crystal & space group & system & experimental value & functional & remark & result \\
\hline
PdTeSe & P3m1 & - & - & r²SCAN & - & intrinsic resistivity at 300 K 26.4 μΩ·cm \\
SrCaNBr & P2/m & - & - & GGA-PBEsol & - & ΔH$_{f}$ -1.47 eV atom⁻¹ \\
Ba$_{6}$MgZnO$_{8}$ (barium magnesium zinc oxide) & R32 & - & - & r²SCAN+rVV10 & - & calculated minimum direct band gap 2.506 eV \\
Mo$_{3}$Mn$_{3}$Ir$_{3}$Si$_{2}$Ge & Imm2 & - & - & SOGGA & doubtful & ΔH$_{f}$ -0.37 eV atom⁻¹ \\
Nb$_{6}$PtGa intermetallic & Pm$\bar{3}$ & lattice parameters set to Mo$_{6}$PtGa values & - & OFR2 & - & average DOS within approximately ±0.2 eV of the Fermi level 1.394 states/eV per atom \\
BAlAs$_{2}$ & Pmm2 & +1.5% equibiaxial strain in (001) & - & GGA-PBEsol & - & minimum optical phonon frequency ω$_{min}$ at the Γ point (imaginary modes negative) 68.32 cm-1 \\
LaPdZnSi$_{2}$ (lanthanum palladium zinc silicide) & I$\bar{4}$m2 & - & - & optB88-vdW & - & average volume per atom 18.7 Å3/atom \\
W5TaAl2 & P-4m2 & - & - & mBEEF & - & ΔH$_{f}$ -0.14 eV atom⁻¹ \\
AlB2N3 & Cmc21 & at 4 GPa & - & r²SCAN & without LO-TO splitting & highest Γ-point phonon frequency 1141 cm-1 \\
Hf$_{2}$Pd$_{3}$PtAu$_{2}$ intermetallic & C222 & - & - & r²SCAN+SOC & doubtful: it includes the strain energy of another functional's geometry & enthalpy of mixing ΔH$_{mix}$ from the I4/mmm end members HfPd$_{2}$Au and HfPt$_{2}$Au -9.300 meV per atom \\
La$_{2}$Cu$_{2}$In intermetallic & Immm & - & La2Cu2In (P4/mbm): volume = 24.39 Å³/atom (diffraction) & HSE12s & - & average volume per atom 24.6 Å3/atom \\
TiPtZn & P4/nmm & - & - & N12 & - & average DOS within approximately ±0.2 eV of the Fermi level 0.761 states/eV per atom \\